Computed values

Task: estimate the MS-B86bl result for Fe5Pt2PdNi2 (space group P4/mmm).
Answer: net magnetization 1.70 μ_B/atom

Q: What does r2SCAN give for Ti<sub>2</sub>CrIr<sub>2</sub>CuGa<sub>2</sub> (space group P-4m2, No. 115) (+1.5% strain along the [100] axis, no transverse cell relaxation)?
A: The net magnetization is 0.23 μ_B/atom.

Q: What does PBE0 give for Sr<sub>2</sub>FeCuO<sub>4</sub> (space group C2/m, No. 12)?
A: The net magnetization is 0.00 μ_B/atom.

Q: What does PBEsol give for Mn<sub>2</sub>FePb (space group P4/mmm, No. 123) (remark: doubtful)?
A: The net magnetization is 2.00 μ_B/atom.

Task: estimate the PBEsol result for Co3Pd4Ni (space group Pmm2) (+1% uniaxial strain along [010], other dimensions held).
Answer: net magnetization 0.99 μ_B/atom

Task: estimate the LDA result for Co<sub>4</sub>Cu<sub>5</sub>Ni (space group P2/m, No. 10) (+1.6% uniaxial deformation along [100]).
Answer: net magnetization 0.70 μ_B/atom

Q: What does rMGGAC give for KMnCl<sub>3</sub> (space group Pm-3m, No. 221) (under 4 GPa)?
A: The net magnetization is 0.00 μ_B/atom.

Task: estimate the HSE06 result for CsCl-type FeCo.
Answer: net magnetization 2.50 μ_B/atom
In the lab, it shows a saturation moment per atom of 2.42 μB (magnetization).

Q: What does r2SCAN give for Rh<sub>3</sub>Ni<sub>3</sub>Cu (space group Cm, No. 8)?
A: The net magnetization is 0.67 μ_B/atom.

Task: estimate the PBEsol result for Na<sub>2</sub>PdNiO<sub>4</sub> (space group P2/m, No. 10) (parallel spins).
Answer: net magnetization 0.23 μ_B/atom

Task: estimate the OFR2 result for RbCrS2O8 (space group P-3) (on the lattice of KCrS2O8).
Answer: net magnetization 0.25 μ_B/atom
Experimentally, unstrained RbCrS2O8 (P-3) has a saturation moment per atom of 0.25 μB (powder, 1.8 K, magnetisation against field).

Task: estimate the EV93 result for GdNiPb2 (space group P4/nmm).
Answer: net magnetization 1.77 μ_B/atom

Q: What does PBEsol give for RuNi<sub>5</sub> (space group Amm2, No. 38) ((010) biaxial strain, ε = +3.6%)?
A: The net magnetization is 0.60 μ_B/atom.

Q: What does LDA give for Ti<sub>5</sub>Co<sub>3</sub> (space group P4/mmm, No. 123) (under 12 GPa) (remark: doubtful: the result may owe much to the strain of another method's geometry)?
A: The net magnetization is 0.00 μ_B/atom.

Q: What does rev-vdW-DF2 give for MnPtO<sub>4</sub> (space group C2/m, No. 12)?
A: The net magnetization is 0.50 μ_B/atom.

Task: estimate the HSE03 result for TaCoSe5 (space group Cmcm) (on the lattice of TaCoTe5).
Answer: net magnetization 0.26 μ_B/atom